| Crystal | Space group | Functional | Result | experimental value |
|---|---|---|---|---|
| LaAgAsO | P4/nmm | DFT-r2SCAN | formation energy -1.83 eV per atom | - |
| monoclinic CuMg5Cl12 | C2/m | r2SCAN+rVV10 | formation energy -1.98 eV per atom | - |
| Mn3OF5 | P1 | r2SCAN+U | electron effective mass 3.40 electron masses | - |
| orthorhombic Rb2ZrS3 | Cmcm | r2SCAN+rVV10 | distance to the next valence band 0.12 eV | - |
| orthorhombic Ba3Mg2In9 | Immm | DFT-r2SCAN | reflectance (450 nm) 64 %; reflectance (550 nm) 64 %; reflectance (633 nm) 63 %; reflectance (650 nm) 63 % | - |
| tetragonal ZrMnCo2Ir2Al2 | P-4m2 | DFT-r2SCAN | states at the Fermi level per eV per atom of its element (Zr 4d) 0.15; states at the Fermi level per eV per atom of its element (Mn 3d) 0.23; states at the Fermi level per eV per atom of its element (Co 3d) 0.18; states at the Fermi level per eV per atom of its element (Ir 5d) 0.16; states at the Fermi level per eV per atom of its element (Al 3p) 0.10 | - |
| orthorhombic HfZr2P | Cmcm | DFT-r2SCAN | interband ε2 (3 eV) 15; interband ε2 (5 eV) 11 | - |
| orthorhombic KBi3O4I2 | Amm2 | DFT-r2SCAN | field gradient Vzz (K) 0.61 ×10²¹ V/m²; field gradient's asymmetry (K) 0.53; quadrupole coupling size (K) 0.882 MHz; highest NQR line (K) 0.462 MHz; field gradient Vzz (O) -7.42 ×10²¹ V/m²; field gradient's asymmetry (O) 0.30 | - |
| triclinic MgV2O4 | P1 | r2SCAN+U | volume 10.7 Å³ per atom | MgV2O4 (Fd-3m): volume = 10.66 Å³/atom (diffraction) |
| Cu3Au3Al2 | Immm | DFT-r2SCAN | reflectance (450 nm) 46 %; reflectance (550 nm) 70 %; reflectance (633 nm) 80 %; reflectance (650 nm) 81 % | - |
| orthorhombic Sr5Nb5O16 | Pmn21 | DFT-r2SCAN | calculated band gap 0.00 eV | - |
| cubic ScIr2Al | Fm-3m | DFT-r2SCAN | interband ε2 (0.5 eV) 33; interband ε2 (0.75 eV) 38; interband ε2 (1 eV) 42; interband ε2 (1.25 eV) 40; interband ε2 (1.5 eV) 36; interband ε2 (2 eV) 30 | - |
| tetragonal BaCu4Sn2 | I4/mcm | DFT-r2SCAN | elastic constant (C11) 138 GPa; elastic constant (C12) 39.5 GPa; elastic constant (C13) 43.8 GPa; elastic constant (C33) 175 GPa; elastic constant (C44) 33.2 GPa; elastic constant (C66) 19.2 GPa | - |
| rhombohedral PtSe2 (platinum diselenide) | R-3m | r2SCAN+rVV10 | electron density of states mass 1.3 m_e; effective density of conduction states at 300 K 3.8e+19 per cm³; distance to the next conduction band 0.67 eV; hole mass 0.78 m_e; hole density of states mass 1.8 m_e; effective density of valence states at 300 K 6e+19 per cm³ | - |
| monoclinic Cs3GeTe3 | C2/c | r2SCAN+rVV10 | electron mass (at 12° from [101]) 0.45 m_e; electron mass (at 17° from [10−1]) 0.88 m_e; electron mass (along b) 1.3 m_e | - |
| triclinic C10H17NO5S | P-1 | r2SCAN+rVV10 shifted to the HSE06 gap | refractive index at long wavelengths 1.59; electronic permittivity 2.54; refractive index at 589 nm 1.61; birefringence at long wavelengths 0.046; birefringence at 589 nm 0.048; Abbe number 70 | - |
| orthorhombic Fe5Cu | Cmmm | DFT-r2SCAN | absorption of a small sphere in water (400 to 700 nm) 17 μm²/μm³; absorption of a small sphere in water (700 to 1350 nm) 5.7 μm²/μm³ | - |
| orthorhombic Mg3Ga2Al | Ibam | DFT-r2SCAN | reflectance (450 nm) 77 %; reflectance (550 nm) 74 %; reflectance (633 nm) 71 %; reflectance (650 nm) 70 % | - |
| rhombohedral Y2Co3Si | R-3m | DFT-r2SCAN | volume 15.6 Å³ per atom | - |
| tetragonal CaZn2AlSi | I-4m2 | DFT-r2SCAN | interband ε2 (0.5 eV) 31; interband ε2 (0.75 eV) 17; interband ε2 (1 eV) 19; interband ε2 (1.25 eV) 16; interband ε2 (1.5 eV) 13; interband ε2 (2 eV) 24 | - |
| monoclinic Y4GaSb | C2/c | DFT-r2SCAN | formation energy -0.69 eV per atom | - |
| monoclinic C12H10CoKN10 | C2/c | r2SCAN+rVV10 | hole mass (at 9° from the normal to the bc plane) 3.9 m_e; hole mass (at 9° from c) 7.3 m_e; hole mass (along b) 10 m_e | - |
| monoclinic Bi2Sn3S6 | C2/m | DFT-r2SCAN | r2SCAN gap without the coupling 0.26 eV | - |
| orthorhombic La3Ag4Sn4 | Immm | DFT-r2SCAN | mean Bader basin volume (La) 24.1 Å³; mean Bader basin volume (Ag) 22.4 Å³; mean Bader basin volume (Sn) 29.3 Å³ | - |